At the r2SCAN level, In3La (Pm-3m, cubic) shows an atomic volume of 27.1 Å³/atom.
At the r²SCAN+rVV10 level, LuAgZnTe3 (R3m) shows an atomic volume of 29.6 Å³/atom.
According to r2SCAN, KLaSe2 (P4/mmm) (no spin) has an atomic volume of 28.5 Å³/atom.
According to r²SCAN+rVV10, Ag2KS4Sb (I-42m, tetragonal) has an atomic volume of 24.6 Å³/atom. In the lab, Ag2KS4Sb (I-42m) shows a volume of 25.01 Å³/atom (diffraction).
At the r2SCAN level, CoIn3 (P42/mnm, tetragonal) shows an atomic volume of 20.5 Å³/atom. In experiments on it, the volume is 20.70 Å³/atom (diffraction).
According to r2SCAN, AlHIn2Te4 (Cm, monoclinic) has an atomic volume of 34.8 Å³/atom.
According to r²SCAN0, Be3F9KMg (P63, hexagonal) has an atomic volume of 13.1 Å³/atom.
According to r²SCAN+U+rVV10, Br2Ca2CoO2 (P3m1, trigonal) has an atomic volume of 19.3 Å³/atom.
According to r²SCAN+rVV10, K2MnPt3Se6 (R-3m, rhombohedral) has an atomic volume of 24.5 Å³/atom.
According to r2SCAN, Nb2RbRe3Te6W (Pm, monoclinic) has an atomic volume of 30.4 Å³/atom.
At the r²SCAN+rVV10 level, Cu2I3Rb (Pnma, orthorhombic) shows an atomic volume of 32.9 Å³/atom.
At the r2SCAN level, LuOF (R-3m) shows an atomic volume of 12.4 Å³/atom.
At the r2SCAN level, Ga4LiPt2 (P4/mmm, tetragonal) shows an atomic volume of 15.6 Å³/atom.
At the r2SCAN level, O11Ta3Th2 (Cm, monoclinic) shows an atomic volume of 13.7 Å³/atom.
According to r2SCAN, LiMn3Se4 (I-42m) has an atomic volume of 24.2 Å³/atom.
According to r2SCAN, GeLiRu (P4/nmm, tetragonal) has an atomic volume of 16.5 Å³/atom.
At the r2SCAN level, CaHfLu2O6 (P21, monoclinic) shows an atomic volume of 12.9 Å³/atom.
According to r2SCAN, B2O3 (Cc) has an atomic volume of 11.7 Å³/atom. Experimentally, B2O3 (P3121) has a volume of 9.05 Å³/atom (diffraction).
According to r²SCAN+rVV10, CoTa8Te (P4/nmm, tetragonal) has an atomic volume of 18.4 Å³/atom.
At the HSEsol level, As2Ca2Cd (Cmc21, orthorhombic) shows an atomic volume of 24.8 Å³/atom. As measured, As2Ca2Cd (Cmc21) has a volume of 25.44 Å³/atom (296 K, diffraction).
According to r2SCAN, F6GaLiSn (Cm, monoclinic) has an atomic volume of 13.5 Å³/atom.
At the r2SCAN level, Bi2Cd2K (Pnma, orthorhombic) (no spin) shows an atomic volume of 33.0 Å³/atom.
At the r²SCAN+U level, Co3Na4O8 (P4132, cubic) shows an atomic volume of 10.7 Å³/atom.
At the r2SCAN level, C2CaFeN2 (R-3m, rhombohedral) shows an atomic volume of 15.6 Å³/atom.